First-principles data

Ta5MoN6 in #157
functional: r²SCAN+SOC
density of electronic states g(E) within roughly 0.4 eV on either side of the Fermi level: 0.285 states/eV per atom

Hf7TiC2N2 in Pmm2, W substituting for Hf (site 4 of 5), 1 in 21
functional: r²SCAN+SOC
density of electronic states g(E) within roughly 0.4 eV on either side of the Fermi level: 0.431 states/eV per atom

BaSrPt2Ga2 in #164, point defect K_Ba, 1/4 substitution
functional: DFT-HSE06
density of electronic states g(E) within roughly 0.4 eV on either side of the Fermi level: 0.523 states/eV per atom

ordered Si1.5Ge0.5C in #31
functional: DFT-HSE06
density of electronic states g(E) within roughly 0.4 eV on either side of the Fermi level: 0.087 states/eV per atom

RhGaSb in #216, point defect Bi_Sb, 1/8 substitution
functional: DFT-PBEsol
density of electronic states g(E) within roughly 0.4 eV on either side of the Fermi level: 0.398 states/eV per atom

Hf3S3Se2Te in #156, neutral point defect Va_Hf (next to 3 S), simulation box of 36 atoms
functional: HSE06+D3(BJ)
density of electronic states g(E) within roughly 0.4 eV on either side of the Fermi level: 0.062 states/eV per atom

rock-salt CrN
functional: DFT-HSE06
remark: not the ground state
density of electronic states g(E) within roughly 0.4 eV on either side of the Fermi level: 0.043 states/eV per atom
spin polarisation of the electronic states near the Fermi level: 84.37 %
largest local spin magnetic moment μ_spin: 2.680 μ_B
lab value: ordered moment 2.4 μB (for Cr, in the orthorhombic phase below the Néel point, by neutron diffraction)

Ca4Au3Sb in #139, neutral point defect Va_Sb, simulation box of 32 atoms
functional: DFT-r2SCAN
density of electronic states g(E) within roughly 0.4 eV on either side of the Fermi level: 0.471 states/eV per atom

Zr2NiPt in #26
functional: DFT-HSE06
density of electronic states g(E) within roughly 0.4 eV on either side of the Fermi level: 0.572 states/eV per atom

D019 MoCo3 in P63/mmc
functional: vdW-DF-C09
density of electronic states g(E) within roughly 0.4 eV on either side of the Fermi level: 0.990 states/eV per atom
spin polarisation of the electronic states near the Fermi level: -1.55 %
largest local spin magnetic moment μ_spin: 0.275 μ_B

La6As2SeS3 in #12, neutral point defect S_i, simulation box of 36 atoms
functional: DFT-HSE06
density of electronic states g(E) within roughly 0.4 eV on either side of the Fermi level: 0.311 states/eV per atom

Pt3PdNi4 in #99, point defect Cu_Ni (site 2 of 4), 12.5% Cu doping
functional: DFT-r2SCAN
density of electronic states g(E) within roughly 0.4 eV on either side of the Fermi level: 0.967 states/eV per atom
spin polarisation of the electronic states near the Fermi level: -52.93 %
total magnetization of the cell: 8.246 μ_B
largest local spin magnetic moment μ_spin: 1.029 μ_B